First-principles data

We ran SevenNet-l3i5 (machine-learned potential) on InCu₂ScO₄ (C2/m, No. 12) ((010) biaxial strain, ε = -4.5%) and found that its atomic volume is 13.1 Å³ per atom.
We ran SevenNet-0 (machine-learned potential) on TaK₂SbO₆ (P4/mmm, No. 123) and found that its atomic volume is 13.1 Å³ per atom.
We ran PBE on ordered Nb₀.₅Ta₀.₅N (P6̄m2, No. 187) ((0001) biaxial strain, ε = -0.5%) and found that its atomic volume is 10.7 Å³ per atom.
We ran PBE on vacancy-ordered double perovskite rubidium hexabromotellurate and found that its atomic volume is 38.0 Å³ per atom.
When Sc4AlBN6 (P3m1) is calculated with PBEsol, the atomic volume is 12.3 Å³ per atom.
When ordered In₀.₅GaAl₀.₅O₃ (R3, No. 146) (R3 chemical order, 46% hetero-pairs) is calculated with PBEsol, the atomic volume is 10.1 Å³ per atom.
When ordered Ga₀.₅Al₀.₅As₀.₂₅Sb₀.₇₅ (R3m, No. 160) is calculated with PBEsol, the atomic volume is 27.2 Å³ per atom.
When CuCo₂ (P3̄m1, No. 164) ((0001) biaxial strain, ε = +1%) is calculated with PBEsol, the atomic volume is 10.9 Å³ per atom.
When Fe₂MnSi (R3̄m, No. 166) is calculated with PBE (remark: doubtful), the atomic volume is 10.9 Å³ per atom. Experimentally, Fe2MnSi (Fm-3m) has a volume of 10.92 Å³/atom (diffraction).
When ordered Cd₀.₂₅Zn₀.₇₅O (Cm, No. 8) is calculated with r²SCAN, the atomic volume is 12.9 Å³ per atom.
When YPt2InBi (P4/nmm) is calculated with PBEsol, the atomic volume is 22.9 Å³ per atom.
We ran PBE+D3(BJ) on BiSbTe₃ (P2/m, No. 10) and found that its atomic volume is 32.6 Å³ per atom.
We ran r²SCAN on NbRb₃O₈ (I4̄2m, No. 121) ((100) biaxial strain, ε = -1%) and found that its atomic volume is 16.5 Å³ per atom.
We ran rigid-ion Morse (force field) on TiMg₂GeO₆ (R3, No. 146) ((0001) biaxial strain, ε = +0.5%) and found that its atomic volume is 10.3 Å³ per atom.
We ran CHGNet 0.3.0 (machine-learned potential) on ZrSi₂O₆ (C222, No. 21) and found that its atomic volume is 17.6 Å³ per atom.
We ran CHGNet 0.3.0 (machine-learned potential) on Cd₃Ca₃Sb₄ (P4̄2m, No. 111) (under 6 GPa pressure) (remark: doubtful: it relaxed to a cell whose proportions differ from the given one's by over 8%) and found that its atomic volume is 31.0 Å³ per atom.